Calculated properties

| Crystal | Symmetry | System | experimental value | Method | Remark | Result |
|---|---|---|---|---|---|---|
| Ti2Nb3 | R-3m, rhombohedral | - | - | PBEsol | doubtful | e-ph resistivity at room temperature (I ∥ ab) 54.53 μΩ cm; phonon contribution to the c-axis resistivity at room temperature 65.26 μΩ cm; electron-phonon coupling strength λ 1.334; electronic mean free path ℓ at room temperature 1.401 nm |
| Co2AlSi2 | P-3m1 | - | - | PBEsol+DMFT | - | maximum long-time d-shell magnetic moment in the paramagnetic phase 0.053 μB; maximum equal-time d-shell moment 1.285 μB; quasiparticle mass renormalization 1.185 |
| ordered Sr3Si0.5Ge0.5O | Imm2, orthorhombic | - | - | HSE06 | - | avg. distance from Ge to its 12 NNs 3.575 Å |
| LiHgBr3 | C2/m, monoclinic | - | - | HSE06+D3(BJ) | - | lowest Γ-point phonon frequency excluding acoustic modes (imaginary reported as negative) 16.07 cm⁻¹ |
| KCaI3 | R-3, rhombohedral | - | - | HSE06 | - | maximum zone-centre phonon frequency ω_max of the modelled cell 187.6 cm⁻¹ |
| CaMn2O5 | Pmmn | - | - | PBEsol | - | net magnetic moment μ 0.00 μ_B/atom |
| Y2H2ClI3 | P3m1 | - | - | LDA | - | calculated smallest direct gap 2.971 eV |
| CaLa2Zn | P4/mmm, tetragonal | - | - | WC | - | mean atomic volume 31.7 Å³ per atom |
| Co7Al | Fm-3m, cubic | uniaxial ε_[001] = +1.5%, ε⊥ = 0 | - | r²SCAN | - | lowest Γ-point phonon frequency excluding acoustic modes (imaginary reported as negative) 129.2 cm⁻¹ |
| ordered MgAs0.5P1.5 | C2, monoclinic | - | - | r²SCAN | - | mean atomic volume 22.2 Å³ per atom |
| CsK2Ac3Te6 | C2/m, monoclinic | - | - | PBEsol | doubtful | electron effective mass m* 0.48 m0 |
| SrCO3 | C2/m, monoclinic | - | SrCO3 (strontianite, Pnma): formation enthalpy -1218.7 kJ/mol (298 K) | PBEsol | - | ΔEf -2.34 eV per atom |
| CuAl2AsSe2 | I-4m2, tetragonal | - | - | MS2 | - | calculated smallest direct gap 1.074 eV |
| ordered Cs0.2K0.4Rb0.4F | C2/m, monoclinic | -3% [001] uniaxial strain | - | PBEsol | - | strain-induced change in total energy 1.680 meV/atom; axial stress under uniaxial loading (tensile positive) -0.799 GPa |
| Ga2Te2Se | I41md, tetragonal | - | - | PET-OMat-S (machine-learned potential) | doubtful: the cell is unstable against strain in DFT | Hill shear modulus 12.98 GPa; VRH Young's modulus 32.15 GPa; C11 53.96 GPa; C12 10.23 GPa; C13 7.32 GPa; C33 32.48 GPa |
| In2Ga4TeS3Se2 | Cm, monoclinic | - | - | rev-vdW-DF2 | - | directional harmonic mean hole mass ⟨1/mh*⟩⁻¹ 0.637 m0 |
| HfPtS4 | P-3m1, trigonal | (0001)-plane biaxial strain: +1% | - | optB88-vdW | without LO-TO splitting | highest optical phonon frequency at Γ 328 cm⁻¹ |
| BaSn2 | P-3m1, trigonal | - | volume 34.65 Å³/atom (293 K, diffraction) | r²SCAN | - | mean atomic volume 35.9 Å³ per atom |
| Cu3Au-type Pt3Ni | - | - | - | MACE-MPA-0 (machine-learned potential) | without LO-TO splitting | highest optical phonon frequency at Γ 193 cm⁻¹ |
| delafossite AgAlO2 | R-3m, rhombohedral | - | - | GW (G₀W₀@HSE06) | - | calculated smallest direct gap 4.105 eV |
| Cu2HgSnS4 | I-42m, tetragonal | +2% [110] uniaxial strain | unstrained Cu2HgSnS4 (I-42m): band gap 0.83 eV (powder, UV/Vis/NIR diffuse reflectance) | HISS | - | calculated Eg 1.29 eV |
| MgY2Rh | P4/mmm, tetragonal | - | - | LAK | - | mean atomic volume 24.7 Å³ per atom |
| Be3ZnO4 | I-42m, tetragonal | - | - | r²SCAN | - | calculated Eg 5.13 eV |
| Ca4Co2NiPtN4 | Fmmm, orthorhombic | - | - | r²SCAN | - | mean atomic volume 15.0 Å³ per atom |